Computed values

Co2S (Cmcm), at 6 GPa
functional: rev-vdW-DF2
density of states within about 0.2 eV of the Fermi level: 0.983 states/eV per atom

C3H5AuClN (P21/m, no. 11), at 1 GPa
functional: HSE06+D3(BJ)
volume: 11.4 Å³ per atom

ZrTiCrC (P-6m2)
functional: RPA@PBEsol
remark: doubtful: it includes the strain energy of another functional's geometry
energy of formation: -0.11 eV per atom

Al2Fe7 (P-3m1, no. 164), at 10 GPa
functional: PBEsol+SOC
net moment: 1.41 μB per atom

Mn4CaBaAs4 (Pm, no. 6), +2% biaxial strain in the (001) plane, other dimensions held
functional: HSE06
net moment: 0.00 μB per atom

K3CuS2 (I41/amd)
functional: PBEsol
mean electron mass: 0.41 electron masses

Ca4HgTe4S (Immm)
functional: PET-MAD-S 1.6 (machine-learned potential)
volume: 30.2 Å³ per atom

aluminum diboride (P6/mmm, no. 191), on the lattice of MgB2
functional: r2SCAN
remark: without LO-TO splitting
top optical phonon: 918 cm⁻¹
observed: unstrained AlB2 (hexagonal AlB2-type, P6/mmm): highest zone-centre phonon 980 cm⁻¹ (Raman scattering)

epsilon-molybdenum trioxide, -3% uniaxial strain along [100]
functional: r2SCAN+rVV10
longest distance from Mo to its first shell of neighbours: 1.939 Å
mean transverse strain: 0.895 %

Pd6CoFe (P4/mmm, no. 123)
functional: PBEsol
net moment: 0.90 μB per atom

FeAuSb4 (P2/m), +3% biaxial strain in the (001) plane, other dimensions held
functional: PET-OMat-S (machine-learned potential)
energy relative to the unstrained cell: 18.45 meV/atom
mean in-plane stress, positive in tension: 3.918 GPa

Rb2CsNbO4 (Aem2)
functional: LDA
remark: doubtful: it includes the strain energy of another functional's geometry
energy of formation: -2.48 eV per atom

ScSiTe3 (P-31m)
functional: rVV10
elastic constant C13: 12.76 GPa
elastic constant C33: 33.50 GPa
elastic constant C44: 10.34 GPa
Poisson's ratio (Hill average): 0.252

Pt2PdMn3 (P3m1)
functional: HSE06
remark: not the ground state
computed band gap: 0.00 eV

CaSrBa2Se3S (P1, no. 1)
functional: SevenNet-l3i5 (machine-learned potential)
shear modulus (Hill average): 20.08 GPa
Young's modulus (Hill average): 51.57 GPa
highest zone-centre vibration of the computed cell: 188.1 cm⁻¹
energy relative to the Pm order: 2.617 meV/atom
Poisson's ratio (Hill average): 0.284
longitudinal speed of sound in a polycrystal: 3.920 km/s

Ta4V2C3N3 (P3m1, no. 156)
functional: r2SCAN
density: 12.01 g/cm³
mean distance to the nearest neighbour: 2.173 Å
lattice constant a: 2.936 Å
lattice constant c: 16.74 Å
mean distance from the Ta site to its 6 nearest neighbours: 2.225 Å

ZnCd2O3 (P-3m1, no. 164)
functional: r2SCAN
energy of formation: -1.32 eV per atom

YBa5C6 (C2/m, no. 12)
functional: r2SCAN
density of states within about 0.4 eV of the Fermi level: 1.100 states/eV per atom

Rh3Ta2 (I4/mmm, no. 139)
functional: PET-OMat-S (machine-learned potential)
volume: 16.0 Å³ per atom

Cr7Si (Pm-3, no. 200)
functional: LDA
remark: without LO-TO splitting
top optical phonon: 411 cm⁻¹

MgZn2Cl6 (C2/m), -0.75% biaxial strain in the (001) plane
functional: rVV10
volume: 21.7 Å³ per atom

InSr2 (P-62m, no. 189)
functional: PET-OMAD-S (machine-learned potential)
remark: without LO-TO splitting
top optical phonon: 119 cm⁻¹

Ti4MgN5 (Immm, no. 71)
functional: PBEsol
bulk modulus: 269 GPa

CrGeF4 (C2/c, no. 15), at 3 GPa
functional: BEEF-vdW
largest spin moment on one atom: 3.684 μB